DFT results

When Se at the Ge position in orthorhombic CuGeO3 (12.5% Se substitution) is calculated with optB86b-vdW+U (remark: not the ground state), the calculated widest band gap in the vicinity of the Fermi level is 1.801 eV and the calculated HOMO-LUMO gap is 1.801 eV. Experimentally, undoped CuGeO3 (Pmma) has an optical gap of 3.5 eV (roughly, at an unstated temperature, from the absorption edge).
We ran SevenNet-l3i5 (machine-learned potential) on neutral Sr on the Mg site in tetragonal SrMg2Rh2 (space group #127) (30-atom cell, μ_i = μ_i(pure element)) and found that its E_f is 1.38 eV.
We ran optB88-vdW on Te at the Se position (site 1 of 3) in orthorhombic TaW3S2Se6 (space group #25) (1 out of 12) (remark: doubtful: it includes the strain energy of another functional's geometry) and found that its substitution energy is 0.78 eV.
When the (100) surface of MnPt2Cu6 (space group C2/m) (10.5 Å film) is calculated with DFT-LDA (remark: not the ground state; doubtful: it includes the strain energy of another functional's geometry), the E_surf is 2.47 J/m².
We ran DFT-LDA on a neutral S-site vacancy (site 1 of 5) in monoclinic Mg2Zn4S5Se (space group #8) (36-atom cell, μ_i = μ_i(pure element)) (remark: doubtful: it includes the strain energy of another functional's geometry) and found that its E_f is 4.36 eV.
When the monoclinic Gd2Ge2O7(110) surface (space group #12) (16.6-Å-thick slab) is calculated with HSEsol, the net spin moment is 1.27 μ_B/atom.
When Ca at the Mg position in orthorhombic MgAuCuO4 (space group #74) (1 out of 4) is calculated with GGA-PBEsol (remark: doubtful: it relaxed to a cell whose proportions differ from the given one's by over 8%), the substitution energy is -0.91 eV.
When a neutral Y-site vacancy in tetragonal YAu2GaAl (space group #129) (30-atom cell, μ_i = μ_i(pure element)) is calculated with HSE06 hybrid DFT (remark: doubtful: it includes the strain energy of another functional's geometry), the E_f is 3.95 eV.
We ran r2SCAN meta-GGA on cubic TiNiZnIn (space group #216) and found that its N(E) within ~0.4 eV of E_F is 0.490 states/eV per atom.
When the alpha-Ti(10-11) surface (15.4-Å-thick slab) is calculated with r2SCAN meta-GGA, the calculated band gap E_g is 0.00 eV. When bulk Ti (P63/mmc) is measured, the band gap is 0 eV (a metal, no gap).
When a neutral Pd vacancy in ScPdGa4 (space group P21/m) (24-atom cell) is calculated with r2SCAN meta-GGA, the avg. 1NN radial relaxation around the defect (+ outward, − inward) is -0.210 Å and the maximum host-atom displacement is 0.308 Å.
When a (001)-oriented film of Mg2Pd4Sn3 (film thickness ca. 9 Å, {0001} surface in the underlying hexagonal setting) is calculated with HSE12s, the N(E) within ~0.2 eV of E_F is 0.585 states/eV per atom.
We ran vdW-DF2 on the monoclinic Rb2Te5(001) surface (space group #12) (5.1-Å-thick slab) and found that its conduction band minimum below the vacuum level is 2.97 eV.
When the tetragonal Hf2ZrNi(110) surface (space group #123) (6.7-Å-thick slab) is calculated with GGA-PBEsol, the electron work function is 3.91 eV.
We ran MS-B86bl on tetragonal Co2ZrSi2 (space group #139) and found that its N(E) within ~0.4 eV of E_F is 0.476 states/eV per atom.
When Li substituting for Mg in MgAu3Cu (space group C2/c) (1 in 6) is calculated with GGA-PBEsol, the N(E) within ~0.4 eV of E_F is 0.295 states/eV per atom.
We ran GGA-PBEsol on the (10-10) surface of VRu3 (space group P63/mmc) (14.0 Å film) and found that its N(E) within ~0.2 eV of E_F is 1.274 states/eV per atom.
We ran DFT-LDA on the tetragonal RhPdBi4(101) surface (space group #123) (11.6-Å-thick slab) (remark: doubtful: it includes the strain energy of another functional's geometry) and found that its E_surf is 0.81 J/m².
We ran HISS+SOC on the orthorhombic ScAgSe2(100) surface (space group #19) (7.9-Å-thick slab) and found that its conduction band minimum below the vacuum level is 3.55 eV.
We ran optB88-vdW on a neutral C-site vacancy (site 1 of 2) in monoclinic Nb2TiC3 (space group #12) (36-atom cell, μ_i = μ_i(pure element)) (remark: doubtful: it includes the strain energy of another functional's geometry) and found that its E_f is 0.51 eV.
When a neutral Zr-site vacancy in orthorhombic Mg3Zr2Ga3 (space group #47) (cell size N_atoms = 32) is calculated with r2SCAN meta-GGA, the avg. 1NN radial relaxation around the defect (+ outward, − inward) is -0.057 Å and the maximum host-atom displacement is 0.332 Å.
We ran SevenNet-l3i5 (machine-learned potential) on Cd at the Mg position in monoclinic BaSr2Mg (space group #12) (1 out of 8) and found that its substitution energy is -0.60 eV.
We ran optB88-vdW on Sb at the Se position in monoclinic TeOSe (space group #11) (1 out of 8) and found that its calculated widest band gap in the vicinity of the Fermi level is 0.677 eV and its calculated HOMO-LUMO gap is 0.100 eV.
When monoclinic Ta4CoNiAl6 (space group #10) is calculated with EAM (force field) (remark: doubtful: it relaxed to a cell whose proportions differ from the given one's by over 8%), the mixing enthalpy with respect to R-3m Ta2NiAl3 and R-3m Ta2CoAl3 is -0.011 meV atom⁻¹.
We ran PBEsol+D3(BJ) on the monoclinic InSn3Bi(010) surface (space group #11) (6.0-Å-thick slab) and found that its electron work function is 3.93 eV.
When the cubic ScIrCoIn(110) surface (space group #216) (4.4-Å-thick slab) is calculated with HSE06 hybrid DFT, the spin polarization near the Fermi level is -43.34 % and the maximum site-projected spin moment is 1.945 μB.
We ran vdW-DF-cx on a 2D slab of trigonal HfZrNbS6 (space group #149) (1L) and found that its N(E) within ~0.2 eV of E_F is 0.519 states/eV per atom.
When a (010)-oriented film of ScTiGe4 (roughly 9 angstroms thick, using the ordered phase's crystallographic axes) is calculated with GGA-PBEsol, the cell parameter a is 3.719 Å, the unit cell dimension b is 14.43 Å, the average nearest-neighbor distance is 2.615 Å and the vertical distance between the top and bottom atoms is 7.751 Å.
When the (100) surface of monoclinic HfO2 (space group P21/c) (5.0 Å film) is calculated with r2SCAN+SOC, the ionization energy is 7.62 eV.
When the tetragonal Ta2RuPt(100) surface (space group #139) (6.1-Å-thick slab) is calculated with GGA-PBEsol, the N(E) within ~0.2 eV of E_F is 1.055 states/eV per atom.
When Hf6AuAs2 (space group P-62m) is calculated with rev-vdW-DF2, the N(E) within ~0.2 eV of E_F is 0.581 states/eV per atom.
We ran MS-PBEl on ZrTiV4Ge4 (space group P4/m) (remark: doubtful: it includes the strain energy of another functional's geometry) and found that its formation enthalpy is -0.45 eV atom⁻¹.